Calculated properties

When Ga$_{3}$Cd$_{5}$ [R$\bar{3}$m] is calculated with DFT-PBEsol, the volume is 19.8 Å³ per atom. When YLa [P$\bar{6}$m2] is calculated with PET-MAD-S 1.6 (machine-learned potential), the volume is 35.4 Å³ per atom. We ran DFT (LDA) on rock salt SnTe [Fm$\bar{3}$m] (at 1.5 GPa) and found that its volume is 29.6 Å³ per atom. In the lab, SnTe (Fm-3m) at ambient pressure shows a volume of 31.11 Å³/atom (diffraction). We ran DFT-HSE06 on ordered Si$_{0.5}$Ge$_{0.5}$ [Pmma] (+3.6% uniaxial strain along [001], other dimensions held) (remark: doubtful: it includes the strain energy of another functional's geometry) and found that its energy relative to the unstrained cell is 21.36 meV/atom. When PdPt$_{3}$Si$_{4}$ [Pm] (-1.2% biaxial strain in the (100) plane) is calculated with DFT-PBEsol, the longest distance from Pd to its first shell of neighbours is 2.902 Å and the strain normal to the (100) plane is 1.172 %. When IrCu2 [P-3m1] is calculated with WC, the density of states within about 0.2 eV of the Fermi level is 0.706 states/eV per atom. We ran DFT-HSE06 on cubic Cs3AlF6 [Fm-3m] (-1% uniaxial strain along [111]) and found that its calculated smallest direct gap is 8.741 eV. When MoN [F$\bar{4}$3m] is calculated with optB88-vdW, the calculated band gap is 0.00 eV. Measurements on MoN (hexagonal, ordered, P63mc) find a band gap of 0 eV (a metal, no gap). We ran vdW-DF2 on GeBi$_{3}$SbTe$_{7}$ [P3m1] (remark: doubtful: it includes the strain energy of another functional's geometry) and found that its formation energy is -0.13 eV per atom. We ran PBE+D3(BJ) on TeF$_{4}$ [P2$_{1}$2$_{1}$2$_{1}$] and found that its hole mass (harmonic mean over directions) is 0.690 m_e. When ZnAgPt$_{2}$ [Pmmm] is calculated with DFT-PBEsol, the bulk modulus is 195 GPa. We ran DFT-PBE on Ti3GeO8 [Cmmm] (remark: doubtful: it includes the strain energy of another functional's geometry) and found that its formation energy is -2.60 eV per atom. We ran DFT-PBEsol on CuLuAsI [P3m1] (on the lattice of LuCuPI) and found that its calculated smallest direct gap is 1.186 eV. We ran PET-OMAD-S (machine-learned potential) on NaCsTe [P4/nmm] and found that its lowest optical phonon at the zone centre (negative if imaginary) is -71.22 cm⁻¹. When 2H delafossite GaCuO$_{2}$ is calculated with r2SCAN+D3(BJ) (remark: without LO-TO splitting), the highest zone-center phonon is 777 cm⁻¹. Experiment gives GaCuO2 (rhombohedral delafossite, R-3m) a highest zone-centre phonon of 729 cm⁻¹ (Raman spectroscopy). We ran DFT-r2SCAN on RuPbO$_{3}$ [Pm$\bar{3}$m] and found that its density of states within about 0.2 eV of the Fermi level is 0.273 states/eV per atom, its spin polarisation near the Fermi level is -53.68 % and its largest spin moment on one atom is 1.579 μB. When Al$_{2}$GaAsSb$_{2}$ [Imm2] is calculated with DFT-r2SCAN (remark: without LO-TO splitting), the highest zone-center phonon is 351 cm⁻¹. When Pd$_{2}$CoFe [Fm$\bar{3}$m] is calculated with MACE-MPA-0 (machine-learned potential) (remark: without LO-TO splitting), the highest zone-center phonon is 175 cm⁻¹. When RuO$_{4}$ [C2/c] is calculated with r2SCAN+rVV10, the volume is 14.2 Å³ per atom. We ran GFN1-xTB (tight binding) on beta-Si$_{3}$N$_{4}$ [P6$_{3}$/m] (+1.5% uniaxial strain along [11-20]) and found that its volume is 11.4 Å³ per atom. Experiment gives unstrained Si3N4 (P63/m) a volume of 10.39 Å³/atom (150 K, diffraction). We ran PBE+U on Ca4RuMnO8 [P4/mmm] and found that its formation energy is -2.64 eV per atom. We ran PBE+U on MnAgSrF$_{6}$ [C2/c] and found that its formation energy is -2.91 eV per atom. When YScO3 [P3m1] is calculated with WC, the hole mass (harmonic mean over directions) is 0.884 m_e. We ran DFT-r2SCAN on Al$_{2}$In$_{2}$SbPAs$_{2}$ [P1] (P1 order with 67% unlike pairs) and found that its density is 4.636 g/cm³, its mean distance to the nearest neighbour is 2.490 Å, its lattice constant a is 7.266 Å, its lattice constant b is 8.441 Å and its lattice constant c is 10.27 Å. We ran DFT-PBE on Y2O2Se [P-3m1] (+2% uniaxial strain along [0001], other dimensions held) and found that its hole mass (harmonic mean over directions) is 0.633 m_e, its energy relative to the unstrained cell is 3.841 meV/atom and its uniaxial stress, positive in tension is 3.619 GPa. We ran rev-vdW-DF2 on monoclinic ordered MoS0.25Se0.25Te1.5 [Pm, #6] (uniaxially strained by +1.5% along [010], zero transverse strain) and found that its electron effective mass is 0.61 electron masses. We ran DFT-PBEsol on ZrVSiGe [Pmm2] and found that its density of states within about 0.2 eV of the Fermi level is 0.550 states/eV per atom. When In3SbAs2 [P3m1] is calculated with DFT-PBEsol, the density is 5.622 g/cm³, the mean distance to the nearest neighbour is 2.665 Å, the lattice constant a is 4.409 Å, the lattice constant c is 10.81 Å and the mean distance from the Sb site to its 4 nearest neighbours is 2.775 Å. When CdPb$_{2}$As$_{2}$ [Cmc2$_{1}$] (+3% shear strain between [100] and [001]) is calculated with rev-vdW-DF2 (remark: doubtful), the electron effective mass is 0.34 electron masses. We ran rigid-ion Morse (force field) on Ba2ZrTiO6 [P4/mmm] (+0.5% biaxial strain in the (100) plane) (remark: without LO-TO splitting) and found that its highest zone-center phonon is 893 cm⁻¹. We ran DFT (LDA) on a sheet of MgBr2 and found that its calculated band gap is 4.18 eV. We ran PBE+D3(BJ) on Al$_{2}$MgO$_{4}$ [Imma] (-1.2% biaxial strain in the (010) plane) and found that its calculated band gap is 4.66 eV.